Calculated properties

[DFT (PBEsol)] Y4SeS2 (space group No. 166), Cl dopant on a S site (Cl_S), 1 out of 8: N(E) within ~0.4 eV of EF = 0.594 states/eV per atom
[DFT (PBEsol)] YRh2NiB (space group No. 10), Cu dopant on a Ni site (Cu_Ni), 1 out of 6: unit-cell parameter a = 3.974 Å, lattice constant b = 4.155 Å, c lattice constant = 4.155 Å, average distance from the impurity site to the 2 nearest atoms = 2.040 Å, relative change in mean atomic volume = 0.570 %
[DFT (PBEsol)] Zr6MnSi2 (space group No. 189): C33 = 143.8 GPa, C44 = 66.08 GPa, VRH Poisson's ratio = 0.326
[DFT (PBEsol)] Ba5Sr2Ca5 (space group No. 12), La dopant on a Sr site (La_Sr), 1 out of 6: N(E) within ~0.4 eV of EF = 1.425 states/eV per atom
[HISS] wurtzite cadmium oxide: calculated min. direct gap = 1.875 eV [measured: CdO (Fm-3m): smallest direct gap = 2.3 eV (approximate)]
[hybrid DFT (HSE06)] Ta2Fe7NiRh2 (space group No. 4), middle pair (remark: doubtful: it includes the strain energy of another functional's geometry): binding energy Eb of the defect pair (negative for attraction) = -0.087 eV
[r²SCAN+D4] In2AlPSb2 (space group No. 119): conduction-band effective mass = 0.07 m₀
[optB88-vdW] Ag2ZnSiS4 (space group No. 31) (remark: doubtful: it includes the strain energy of another functional's geometry): E_form = -0.61 eV per atom
[AM05] MnCo2Sn (space group Fm-3m): N(E) within ~0.4 eV of EF = 0.513 states/eV per atom, electron spin polarization in an energy window around EF = 33.94 %, maximum spin magnetic moment on a single atom = 3.152 μB [measured: ordered moment = 3.6 μB (L2_1, for Mn)]
[DFT-LDA] Tl3SeF (space group No. 11), (100) surface, 15.2 Å thick: ionization energy = 4.04 eV
[PET-MAD-S 1.6+D3(BJ) (machine-learned potential)] HgS (space group C2): volume per atom = 23.9 Å^3/atom [measured: HgS (F-43m): volume = 25.05 Å³/atom (diffraction)]
[DFT-LDA] BaPtZn4 (space group No. 51), neutral missing Zn atom (v_Zn) (site 2 of 3), 24-atom simulation cell: N(E) within ~0.4 eV of EF = 0.456 states/eV per atom
[rVV10] Ta2NbMoS8 (space group No. 25), Te dopant on a S site (Te_S) (next to 2 Mo and 1 Ta), 1 out of 16: substitutional energy = 1.17 eV
[hybrid DFT (HSE06)] Mo3VS6Se2 (space group No. 187): N(E) within ~0.4 eV of EF = 0.006 states/eV per atom, maximum spin magnetic moment on a single atom = 1.270 μB
[hybrid DFT (HSE06)] Fr2TlRhF6 (space group No. 225), (110) surface, 9.8 Å thick: electron affinity (EA) = 2.60 eV
[DFT (PBEsol)] GdAl, (110)-oriented film, around 8 angstroms thick, outermost aluminum swapped out for gallium: magnetic moment = 3.72 Bohr magnetons per atom